DFT results

At the PET-OMAD-S+D3(BJ) (machine-learned potential) level, tetragonal CHN (under an applied pressure of 1.5 GPa) shows a volume of 10.7 Å³ per atom. At the PET-MAD-S 1.6 (machine-learned potential) level, Ra2AsI in R-3m (uniaxial strain ∥ [11-20]: -3%) shows a volume of 46.7 Å³ per atom. At the DFT (PBEsol) level, CdSnO3 (cadmium metastannate) in R3c shows a volume of 12.4 Å³ per atom. At the DFT (PBEsol) level, cristobalite-type boron arsenate (+1.2% (110) biaxial strain) shows a volume of 11.8 Å³ per atom. As measured, unstrained BAsO4 (I-4) has a volume of 11.26 Å³/atom (diffraction). At the hybrid DFT (HSE06) level, Al3BP3Sb in Amm2 shows a volume of 20.0 Å³ per atom. According to r²SCAN+rVV10, Zr2SnS5Se in P3m1 (at 2 GPa) has a volume of 22.1 Å³ per atom. According to DFT (r2SCAN), BaCaAu2As2 in C2/m has a volume of 24.8 Å³ per atom. According to PET-MAD-S 1.6+D3(BJ) (machine-learned potential), CsGeSb in P3m1 has a volume of 35.4 Å³ per atom. According to r²SCAN+rVV10, Cu2CdSnS2Se2 in C2 (-0.75% biaxial strain in the (001) plane) has a volume of 22.3 Å³ per atom. According to PET-OMAD-S (machine-learned potential), InGa3As2Sb2 in Amm2 (under an applied pressure of 2 GPa) has a volume of 26.1 Å³ per atom. At the r²SCAN+SOC level, SrZn2 in I41/amd shows a volume of 25.3 Å³ per atom. Experiment gives SrZn2 (Imma) a volume of 24.28 Å³/atom (diffraction). At the DFT (PBEsol) level, LiScC in F-43m shows a volume of 12.3 Å³ per atom.